DFT results

Formula & Symmetry & observed & Theory & Remark & E_form [eV atom⁻¹] \\
\hline
NH6AsO4 & I-42d & formation enthalpy -1052 kJ/mol (298 K) & vdW-DF-cx & - & -0.9 \\
tetragonal Cu2Sb & #129 & formation enthalpy -12.6 kJ/mol, or -0.0435 eV/atom (γ) & PBE & - & 0.0 \\
orthorhombic Rb3Ti3O(PO4)3(P2O7) & #29 & - & MS2 & - & -2.6 \\
tetragonal Ru2Ge3 & #116 & - & PBEsol & - & -0.4 \\
NH4Cl phase III & - & NH4Cl (solid, Pm-3m): formation enthalpy -75.23 kcal/mol (298 K) & LAK & - & -0.7 \\
Cs3Cu2I5 & Pnma & - & r²SCAN+D4 & - & -1.1 \\
vulcanite CuTe & Pmmn & formation enthalpy -23.5 kJ/mol (give or take 0.016, at 298 K, from the electromotive force of cells) & r²SCAN, corrected for spin-orbit coupling & - & -0.1 \\
kesterite Cu2ZnGeS4 & - & - & revPBE & - & -0.4 \\
triclinic Tl4Ta2S11 & #2 & - & PBE+D3 & D3 may have made this false & -0.6 \\
tetragonal Cs5P5Se12 & #81 & - & r2SCAN & - & -0.7 \\
tetragonal CsAuBr3 perovskite & #139 & - & HSEsol & - & -1.0 \\
double perovskite Ba2EuSbO6 & - & - & r²SCAN, corrected for spin-orbit coupling & - & -2.7 \\
B20 MnSi & - & formation enthalpy -14.48 kcal/mol (298 K) & OFR2 & - & -0.4 \\
La2Zr2O7 pyrochlore & - & formation enthalpy -4102 kJ/mol, or -3.865 eV/atom (powder, 298 K, high-temperature oxide melt drop solution calorimetry) & BLYP & - & -3.7 \\
cubic CeRh3 & #221 & - & PET-OMat (a learned potential that was trained on PBE), at its own relaxed structure and not DFT's & - & -0.6 \\
rock-salt MnO & Fm-3m & formation enthalpy -385 kJ/mol (cubic, 298 K) & r²SCANh & - & -2.0 \\
Heusler Pd2MnSn & - & - & r²SCAN+D4 & - & -0.5 \\
BiCu3S3 & P212121 & formation enthalpy -209.9 kJ/mol (powder, 298 K, EMF with solid electrolyte) & PBEsol & it relaxed far from the starting structure & -0.2 \\
cubic LuPd3 & #221 & - & BEEF-vdW, with its ensemble's spread & - & -0.9 \\
tetragonal La3Si2 & #127 & - & B3LYP & - & -0.6 \\
cubic Ag7AsS6 & #198 & formation enthalpy -201 kJ/mol (by electromotive force measurements) & LAK & - & -0.2 \\
monoclinic Sn2P2Se6 & #14 & - & PBE & - & -0.3 \\
Ba3InS4Cl & I4/mcm & - & B3LYP & - & -2.0 \\
orthorhombic CePt & #63 & formation enthalpy -207.6 kJ/mol, or -1.076 eV/atom (298 K, high temperature calorimetry) & revPBE+D3 & - & -0.9 \\